First-principles data

Within r2SCAN, Ir$_{2}$SnPb$_{3}$ intermetallic (space group Pn$\bar{3}$m) is found to have a cell volume per atom of 23.7 Å³ per atom.
B$_{5}$N$_{2}$P$_{2}$As (space group Imm2) was studied in r2SCAN, where its cell volume per atom equals 9.5 Å³ per atom.
Ca$_{2}$Zn$_{3}$STe$_{4}$ (space group R3m) was studied in r2SCAN, where its cell volume per atom equals 31.7 Å³ per atom.
Within PBEsol, Zr2ZnGa3 (space group R-3m) is found to have a cell volume per atom of 16.5 Å³ per atom.
Within HSE06, strontium magnesium titanium oxide (SrMg$_{2}$Ti$_{2}$O$_{7}$) (space group Imm2) (under an applied pressure of 8 GPa) is found to have a cell volume per atom of 10.5 Å³ per atom.
Within HSE06, KYS2 (space group R-3m) (-1% biaxial strain in the (11-20) plane) is found to have a cell volume per atom of 25.5 Å³ per atom. In experiments on unstrained KYS2 (R-3m), the volume is 25.54 Å³/atom (293 K, diffraction).
Within HSE06, Heusler YAu2In (space group Fm-3m) is found to have a cell volume per atom of 21.0 Å³ per atom. In the lab, it shows a volume of 20.47 Å³/atom (diffraction).
Within AM05, magnesium lanthanum tantalum oxide (Mg$_{2}$LaTaO$_{6}$) (space group R$\bar{3}$) is found to have a cell volume per atom of 12.8 Å³ per atom.
L12 Pt$_{3}$In (space group Pm$\bar{3}$m) was studied in rSCAN, where its cell volume per atom equals 16.2 Å³ per atom. As measured, it has a volume of 15.86 Å³/atom (diffraction).
indium silicide (In$_{6}$Si$_{5}$) (space group R$\bar{3}$c) was studied in HSE06, where its cell volume per atom equals 23.8 Å³ per atom.
Pt$_{2}$Ga$_{2}$Al intermetallic (space group P$\bar{3}$m1) was studied in LDA, where its cell volume per atom equals 15.8 Å³ per atom.
Within LDA, tetragonal CHN (space group I4mm) (under an applied pressure of 4.5 GPa) is found to have a cell volume per atom of 8.7 Å³ per atom.
vanadium molybdenum chromium oxide (VMo$_{2}$CrO$_{6}$) (space group R3) (under an applied pressure of 8 GPa) was studied in rMS-RPBEl, where its cell volume per atom equals 9.7 Å³ per atom.
Within r²SCAN+D3(BJ), Re$_{2}$MoS$_{5}$Te (space group P3m1) (remark: doubtful) is found to have a cell volume per atom of 18.8 Å³ per atom.
Within AM05, potassium cadmium tin sulfide (K$_{2}$CdSnS$_{4}$) (space group C2) ([010] axis strained uniaxially by +1.6%) is found to have a cell volume per atom of 29.3 Å³ per atom.
Within r²SCAN-L, LaCoAl$_{5}$ intermetallic (space group P4/mmm) is found to have a cell volume per atom of 18.3 Å³ per atom.
FeMn2CoAl2 (space group I4/mmm) was studied in HSEsol, where its cell volume per atom equals 13.4 Å³ per atom.
HfMo2C3 (space group P-3m1) was studied in SevenNet-l3i5 (machine-learned potential), where its cell volume per atom equals 11.1 Å³ per atom.
18R-ZnS was studied in PBEsol, where its cell volume per atom equals 19.2 Å³ per atom. Measurements on ZnS (4-layer polytype, P63mc) find a volume of 19.81 Å³/atom (diffraction).
Within MACE-MPA-0 (machine-learned potential), potassium tungsten oxide (K$_{2}$WO$_{4}$) (space group I$\bar{4}$2m) is found to have a cell volume per atom of 26.6 Å³ per atom. Measurements on K2WO4 (C2/m) find a volume of 18.36 Å³/atom (diffraction).
Within PBEsol, Sr3VAsO8 (space group R3m) is found to have a cell volume per atom of 13.8 Å³ per atom.
Within mBEEF, MgYAu2Zn2 (space group P-3m1) is found to have a cell volume per atom of 18.8 Å³ per atom.
Within r2SCAN, Sn$_{2}$SiGe$_{3}$ (space group Imm2) is found to have a cell volume per atom of 26.2 Å³ per atom.
SrCaSc$_{2}$P$_{2}$O$_{2}$ (space group Pm) was studied in PBEsol, where its cell volume per atom equals 22.1 Å³ per atom.
Within AM05, scandium hafnium ruthenium silicide (Sc$_{2}$HfRu$_{3}$Si$_{3}$) (space group Amm2) is found to have a cell volume per atom of 15.1 Å³ per atom.
lead hafnium titanium oxide (Pb$_{2}$HfTiO$_{6}$) (space group Imm2) (under an applied pressure of 8 GPa) was studied in r2SCAN, where its cell volume per atom equals 13.3 Å³ per atom.
Within rev-vdW-DF2, LuAl2Si2 (space group P-3m1) (+1.6% biaxial strain in the (0001) plane) is found to have a cell volume per atom of 19.6 Å³ per atom.
La$_{2}$O$_{2}$BrI (space group P4mm) was studied in LDA, where its cell volume per atom equals 22.1 Å³ per atom.
copper mercury lead telluride (Cu$_{2}$HgPbTe$_{4}$) (space group I$\bar{4}$2m) was studied in PET-OMAD-S (machine-learned potential), where its cell volume per atom equals 30.4 Å³ per atom.
Ge2SnTeS3 (space group Cm) was studied in HSE06, where its cell volume per atom equals 26.1 Å³ per atom.
Ru4PtAl5 (space group P4/mmm) was studied in r²SCAN-L, where its cell volume per atom equals 13.6 Å³ per atom.
Ga$_{3}$InAsSb$_{2}$P (space group Pm) was studied in PBEsol, where its cell volume per atom equals 26.1 Å³ per atom.